Computed values

- tetragonal Ge6N11Y3 (P4bm), biaxially strained by +1.5% in the (001) plane: HSE06@PBE calculated direct band gap 3.985 eV
- monoclinic GeSi3 (Cm), +1% axial strain in the [001] direction: PBE0 calculated direct band gap 1.649 eV
- AlGaN2 (P4/mmm): DFT (r2SCAN) calculated direct band gap 2.918 eV
- tetragonal O6Sr2TiZr (P4mm): DFT-PBEsol calculated direct band gap 2.587 eV
- A-type lanthanum oxide, +2% axial strain in the [0001] direction: GW (G0W0 from PBEsol) calculated direct band gap 5.617 eV; vs measured: La2O3 (C-form, Ia-3): optical gap 5.6 eV (film, onset of strong absorption, UV absorption edge)
- rhombohedral O6PbTiY2 (R32): DFT-PBEsol calculated direct band gap 1.635 eV
- monoclinic AlInO3 (Cm): SCAN calculated direct band gap 2.672 eV
- triclinic GeS3SeSn (P1), under biaxial strain of +3% in the (001) plane, other dimensions fixed: DFT (LDA) calculated direct band gap 1.767 eV
- tetragonal Al2As2GaP (I-4m2), under biaxial strain of +3% in the (001) plane, other dimensions fixed: PBE0@PBE calculated direct band gap 2.196 eV
- 2H-tungsten disulfide, -2.25% axial strain in the [11-20] direction: DFT (LDA) calculated direct band gap 2.017 eV; vs measured: unstrained WS2 (P63/mmc): smallest direct gap 1.97 eV (spectroscopic ellipsometry)
- orthorhombic silver copper sulfide (Cmcm), under biaxial strain of +3% in the (001) plane, other dimensions fixed: DFT-PBE calculated direct band gap 0.373 eV; vs measured: unstrained AgCuS (room-temperature orthorhombic (beta), Cmc21): band gap 0.9 eV (optical diffuse reflectance)
- trigonal AuBiO2 (P3m1): DFT (LDA) calculated direct band gap 0.747 eV